First-principles data

formula & symmetry & system & measured & functional & remark & result \\
\hline
TlCuTiN$_{2}$ & #115 & - & - & PBEsol & - & density of states within about 0.2 eV of the Fermi energy 0.208 states/eV per atom \\
hexagonal Ag$_{2}$O & #164 & +4.5% biaxial strain in (0001), no Poisson relaxation & - & PBEsol & - & density of states within about 0.2 eV of the Fermi energy 0.661 states/eV per atom; mean Fermi velocity ⟨v$_{F}$⟩ 3.575 10⁵ m/s; strain energy per atom 33.68 meV atom⁻¹; average in-plane stress (σ$_{xx}$ + σ$_{yy}$)/2 (tensile > 0) 8.093 GPa \\
YAl$_{4}$BN$_{6}$ & #156 & - & - & rSCAN & - & hole effective mass m$_{h}$* harmonically averaged over directions 0.968 mₑ \\
CdO & #136 & - & CdO (halite, Fm-3m): bulk modulus 148 GPa (static compression) & r2SCAN & - & incompressibility 91 GPa \\
SiO$_{2}$ & #46 & at 16 gigapascals & SiO2 (P3121) at ambient pressure: volume 12.58 Å³/atom (diffraction) & PBE+D3 & - & cell volume per atom 11 Å3/atom \\
Cd$_{2}$ZnS$_{2}$Se & #156 & - & - & revPBE+D3 & - & theoretical minimum vertical band gap 1.154 eV \\
TiTaNbRu$_{3}$ & #38 & ε$_{biax}$ = -1.2% in the (010) plane & - & r2SCAN & - & cell volume per atom 15 Å3/atom \\
PbCdS$_{2}$ & #156 & - & - & PBE & - & cell volume per atom 31 Å3/atom \\
CSi$_{7}$ & #38 & - & - & WC & - & density of states within about 0.2 eV of the Fermi energy 0.089 states/eV per atom \\
SrZrCu4Si4 & P4mm & - & - & PBE & - & ρ 5.651 g cm⁻³; average nearest-neighbor distance ⟨d$_{NN}$⟩ 2.488 Å; unit-cell edge length a 3.980 Å; cell length c 10.12 Å; average distance from the Cu site to its first coordination shell 2.396 Å \\
FePdCo$_{2}$ & #139 & ε$_{biax}$ = -1.2% in the (001) plane & - & r2SCAN & - & unit-cell edge length a 3.618 Å; cell length c 7.450 Å; ρ 9.542 g cm⁻³; average nearest-neighbor distance ⟨d$_{NN}$⟩ 2.558 Å; minimum first-shell distance around Fe 2.558 Å; d$_{max}$ from Fe to its first coordination shell 2.596 Å \\
AgBiI$_{4}$ & #74 & +4.5% [100]/[001] shear strain & - & vdW-DF & - & strain energy per atom 1.489 meV atom⁻¹; shear component of the stress tensor 0.240 GPa \\
In2Al2N3As & Cm & +2.4% uniaxial strain along [010] & - & PBEsol & - & strain energy per atom 3.628 meV atom⁻¹; uniaxial normal stress (compression negative) 3.338 GPa \\
marcasite RuP$_{2}$ & - & - & - & r2SCAN+rVV10 & - & polycrystalline shear modulus in the Voigt-Reuss-Hill approximation 154.9 GPa; Hill Young's modulus E$_{H}$ 371.3 GPa; polycrystalline Poisson's ratio ν (Hill average) 0.199; polycrystalline longitudinal elastic wave velocity v$_{l}$ 8.131 km s⁻¹; polycrystalline shear wave velocity 4.985 km s⁻¹ \\
TlGaPAs & #25 & under uniaxial strain of +2% in the [001] direction & - & r2SCAN+D3(BJ) & without LO-TO splitting & highest-frequency Γ mode without LO–TO splitting 325 1/cm \\
MnFeB$_{8}$ & #10 & +2.25% [100]/[010] shear strain & - & PBE & - & average nearest-neighbor distance ⟨d$_{NN}$⟩ 1.768 Å; minimum first-shell distance around B 1.706 Å; d$_{max}$ from B to its first coordination shell 2.156 Å \\